Simulation summary

Calculations on β-vanadium(V) oxide with rev-vdW-DF2 (remark: doubtful) yield a CBM effective mass of 1.03 m0.

With GFN1-xTB (tight binding), we obtain for Ge3SiC4 (#187) (under uniaxial strain of +2% in the [11-20] direction) (remark: doubtful: it relaxed to a cell whose proportions differ from the given one's by over 8%) a V/N of 19 A^3/atom.

With HSE06, we obtain for BaIn6Si2 (#123) (lattice parameters set to BaIn6Al2 values) a DOS within ~0.2 eV of EF of 0.461 states/eV per atom.

With LDA, we obtain for SnPb2S3 (#164) a V/N of 24 A^3/atom.

Calculations on Nb6NiPt (#200) with PBEsol yield a DOS within ~0.2 eV of EF of 1.136 states/eV per atom.

With PET-MAD-S 1.6 (machine-learned potential), we obtain for MgPd5Cd2 (#139) a Voigt–Reuss–Hill shear modulus of 38.89 GPa, an aggregate Young's modulus Y (VRH) of 105.3 GPa, a C11 of 170.3 GPa, a C12 of 72.24 GPa, a C13 of 115.5 GPa and a C33 of 139.7 GPa.

With rev-vdW-DF2, we obtain for 2H β-gallium selenide a V/N of 25 A^3/atom. Experiment gives it a volume of 24.13 Å³/atom (diffraction).

Calculations on 1T-Gd2CCl2 with rVV10 yield a V/N of 23 A^3/atom. Experimentally, Gd2CCl2 (P-3m1) has a volume of 23.20 Å³/atom (diffraction).